DFT results

| crystal | symmetry | case | expt. | theory | remark | net magnetization [Bohr magnetons per atom] |
|---|---|---|---|---|---|---|
| Co2 Fe1 Pd1 | P4mm | +3.6% biaxial strain in the (110) plane | - | GGA-PBEsol | - | 1.6 |
| rhombohedral chromium(III) chloride | R-3 | - | saturation moment per atom 0.75 μB (rhombohedral low-temperature phase, in a saturating field, 2 K, magnetization) | r2SCAN meta-GGA | - | 0.8 |
| ordered Ru2Si0.25Ge0.75 | P-6m2 | - | - | optB88-vdW | - | 0.2 |
| double perovskite LiLa2RuO6 | - | -1.5% biaxial strain in the (100) plane | - | GGA-PBE | not the ground state | 0.3 |
| O4 Ti1 V1 | I-4m2 | started as Imm2 | - | DFT-LDA | - | 0.1 |
| Gd1 O5 Pb1 V2 | P4/mmm | - | - | SCAN | - | 1.1 |
| monoclinic Li2MnO3 | - | -1.5% biaxial strain in the (001) plane | - | DFT-LDA | - | 0.0 |
| Sr2IrNiO6 | I4/m | - | - | r2SCAN meta-GGA | - | 0.0 |
| nickel oxide | - | 2D sheet, -1.6% uniaxial strain in its plane, at right angles to a shortest lattice vector | - | GGA-PBE | - | 0.6 |
| S2 Se2 Sn1 V1 | P3m1 | -0.8% biaxial strain in the (0001) plane | - | rev-vdW-DF2 | - | 0.2 |
| iron | I4/mmm | +2.4% biaxial strain in the (001) plane | Fe (bct, I4/mmm): saturation moment per atom 2.2 μB (40 K, 0.8 nm film on MgO(001), Au capped, polarised neutron reflection) | WC | - | 0.0 |
| Fe2 Ni3 Pt3 | P-4m2 | -2% biaxial strain in the (001) plane | - | GGA-PBE | - | 1.2 |